DFT results

| Formula | Symmetry | Case | experiment | Theory | Result |
|---|---|---|---|---|---|
| ordered NbAs$_{0.5}$P$_{0.5}$ | Cm | [100] axis strained uniaxially by -2% | - | PBE | V/N 16.7 Å3/atom |
| CuO | P63mc | - | CuO (C2/c): Poisson's ratio 0.31 (polycrystal, measured elastic data extrapolated to full density), Debye temperature 390 K (calorimetric, low-temperature heat capacity) | SevenNet-0 (machine-learned potential) | stiffness matrix element C44 14.13 GPa; VRH Poisson's ratio 0.436; v$_L$ (polycrystal) 5.086 km/s; transverse acoustic velocity v$_T$ in polycrystalline form 1.712 km/s; Debye temperature derived from elastic moduli 255.9 K |
| Ti$_3$SrBa$_2$O$_9$ | Cmmm | ε$_{biax}$ = +3% in the (001) plane | - | PBE | directionally averaged hole effective mass (harmonic mean) 1.210 m0 |
| Ni$_2$LuO$_4$ | C2/m | - | - | PBE+U | V/N 12.0 Å3/atom |
| Rb2MnS2 | Ibam | - | - | PBEsol | maximum local spin moment 4.422 μB |
| B3 aluminum antimonide | - | -3.6% biaxial strain parallel to (001), zero out-of-plane strain | unstrained AlSb (F-43m): band gap 1.6 eV | r2SCAN | computed electronic band gap 1.23 eV |
| anti-CdI2-type dititanium oxide | P$\bar{3}$m1 | ε$_{biax}$ = +0.5% in the (0001) plane | - | LDA | DOS near E$_F$ (about ±0.2 eV) 0.358 states/eV per atom; ΔE vs. the undeformed cell 0.671 meV per atom; mean biaxial stress (tension positive) 1.832 GPa |
| Na3LiFe4O8 | P1 | - | - | PBEsol | computed lowest direct band-gap energy E$_{dir}$ 1.411 eV |